First-principles data

| formula | symmetry | expt. | functional | remark | highest optical phonon frequency at Γ [cm-1] |
|---|---|---|---|---|---|
| YScInAl | F-43m | - | DFT (PBEsol) | without LO-TO splitting | 234 |
| TiPdSi | P-62m | - | PET-MAD-S 1.6 (machine-learned potential) | without LO-TO splitting | 386 |
| Al2GeS | I-42d | - | PET-OMat-S (machine-learned potential) | without LO-TO splitting | 382 |
| NiWO4 | P21/c | NiWO4 (monoclinic wolframite, P2/c): highest zone-centre phonon 892 cm⁻¹ (single crystal, 300 K, polarized Raman scattering) | PET-OMat-S (machine-learned potential) | without LO-TO splitting | 869 |
| La3Bi2Se | P-3m1 | - | PET-OMat-S (machine-learned potential) | without LO-TO splitting | 145 |
| Rh2Co5 | R-3m | - | DFT (PBEsol) | without LO-TO splitting | 288 |
| ordered Hf0.5Zr0.5SnS4 | I-4m2 | - | DFT (PBEsol) | without LO-TO splitting | 427 |
| In3Ga2Sn2 | C2/m | - | DFT (PBEsol) | without LO-TO splitting | 148 |
| Hf2Zr2NbN5 | Imm2 | - | DFT (PBEsol) | without LO-TO splitting | 560 |
| La2Rh2In3 | C2/m | - | DFT (PBEsol) | without LO-TO splitting | 186 |
| TiTa4Nb5 | P4/mmm | - | PET-OMat-S (machine-learned potential) | without LO-TO splitting | 198 |
| CsBeF3 | P212121 | - | PET-MAD-S 1.6 (machine-learned potential) | doubtful; without LO-TO splitting | 920 |
| WCr8 | I4/mmm | - | PET-OMat-S (machine-learned potential) | without LO-TO splitting | 356 |
| SrMgAg2Ga2 | P-3m1 | - | DFT (PBEsol) | without LO-TO splitting | 225 |
| SrAu2Ga | P63/mmc | - | PET-OMAD-S (machine-learned potential) | without LO-TO splitting | 156 |
| Ti6CoCu5 | C2/m | - | DFT (PBEsol) | without LO-TO splitting | 279 |